Calculated properties

Na2NiAlF7 in Imma, +3.6% shear strain between [100] and [001]
functional: DFT-PBEsol
largest atomic spin magnetic moment: 1.648 μB
strain energy: 1.473 meV per atom
shear stress τ: 1.108 GPa
measured: unstrained Na2NiAlF7 (phase not stated): ordered moment 1.1 μB (for Ni, 4.2 K, neutron diffraction)

InGaO3 in Cm, uniaxially strained by -1.5% along [010]
functional: PBE+D3
calculated energy gap: 1.0 eV
measured: unstrained InGaO3 (β-Ga2O3 type, C2/m): band gap 3.3 eV (approximate)

PtCu2Co2 in R3m
functional: DFT-PBE
density of states within about 0.2 eV of the Fermi energy: 0.995 states/eV per atom
spin polarization near EF: -66.80 %
largest atomic spin magnetic moment: 1.753 μB
ħω_p (directional average): 6.079 eV
ab-plane unscreened plasma frequency: 6.430 eV
direction-averaged ρλ: 6.948 10⁻¹⁶ Ω m²

Li4Au2AlPb in R3m
functional: DFT-PBEsol
atomic volume: 16 Å^3/atom

VNbO4 in Cmmm, +1% biaxial strain in the (001) plane
functional: DFT-PBEsol
longest center-to-vertex distance in the Nb coordination polyhedron: 2.003 Å
ε⊥ (normal to the (001) plane): -0.839 %

ZrSiGe2S8 in Immm
functional: DFT-PBE
enthalpy of formation: -0.4 eV per atom

TiNbO4 in P-4m2
functional: SevenNet-l3i5 (machine-learned potential)
remark: without LO-TO splitting
highest optical phonon frequency at Γ: 568 cm-1

WTiO4 in Cmmm, +2.4% uniaxial strain along [001]
functional: DFT-PBE
cell length a: 6.641 Å
lattice constant b: 6.870 Å
length of lattice vector c: 2.944 Å
density: 7.312 g/cm^3
mean nearest-neighbour distance: 1.992 Å
minimum distance from O to its nearest neighbors: 1.972 Å

stannic selenide, two-dimensional crystal
functional: MACE-MPA-0 (machine-learned potential)
remark: without LO-TO splitting
highest optical phonon frequency at Γ: 220 cm-1

Zn3SeTe2 in P-3m1
functional: PBE+SOC
density of states within about 0.2 eV of the Fermi energy: 0.379 states/eV per atom

TaVCSi in R3m
functional: SCAN
density of states within about 0.2 eV of the Fermi energy: 0.880 states/eV per atom
mean magnitude of the group velocity on the Fermi surface: 3.546 10⁵ m/s

AlPb2TaO6 in Pmm2
functional: DFT-r2SCAN
harmonic mean of the directional hole effective masses: 0.517 m0

Sr2NbTiO6 in P4/mmm
functional: DFT-PBE
density of states within about 0.2 eV of the Fermi energy: 0.183 states/eV per atom

lithium nickel dioxide in C2/m
functional: SCAN
remark: doubtful: it includes the strain energy of another functional's geometry
energy relative to the R-3m phase: -18.38 meV per atom

Sr2HfTiO6 in P4/mmm
functional: DFT-PBEsol
remark: doubtful
harmonic mean of the directional hole effective masses: 1.268 m0

Mo2SeTe3 in P3m1
functional: DFT (LDA)
remark: doubtful: it includes the strain energy of another functional's geometry
enthalpy of formation: -0.3 eV per atom

HfNb2N3 in I4/mmm, uniaxially strained by +1% along [001]
functional: DFT-PBEsol
atomic volume: 11 Å^3/atom

Zn2CdSe3 in Cmc21, cell parameters taken from Zn2CdS3
functional: DFT-r2SCAN
mean nearest-neighbour distance: 2.371 Å
average of the 4 shortest interatomic distances from the Se site: 2.406 Å

Tl in Fm-3m, +1.5% shear strain between [001] and [110]
functional: DFT-PBE
density of states within about 0.2 eV of the Fermi energy: 0.532 states/eV per atom
mean magnitude of the group velocity on the Fermi surface: 11.71 10⁵ m/s

hexagonal boron nitride, uniaxially strained by +1.6% along [1-100]
functional: PBE0
calculated minimum direct band gap: 5.528 eV
measured: BN (hexagonal (layered), P63/mmc): smallest direct gap 6.42 eV (film, 300 K, photocurrent excitation spectroscopy)

yttrium monoaluminate in Imma, (001) in-plane biaxial strain of -1%
functional: HSE06@PBE
calculated minimum direct band gap: 6.235 eV

Al5InTe3Se3, two-dimensional crystal, biaxial in-plane strain ε = +1%
functional: DFT-PBEsol
remark: doubtful
ionization potential (IP): 5.4 eV

KBi5V4O18 in Cm
functional: DFT-r2SCAN
calculated k-mesh bandgap (can be wider than the actual bandgap, values under 0.1 eV given as 0): 1.62 eV

Sn2SSe3 in P-3m1, at 1.5 GPa
functional: PBE+D3(BJ)
effective mass of electrons: 0.25 m0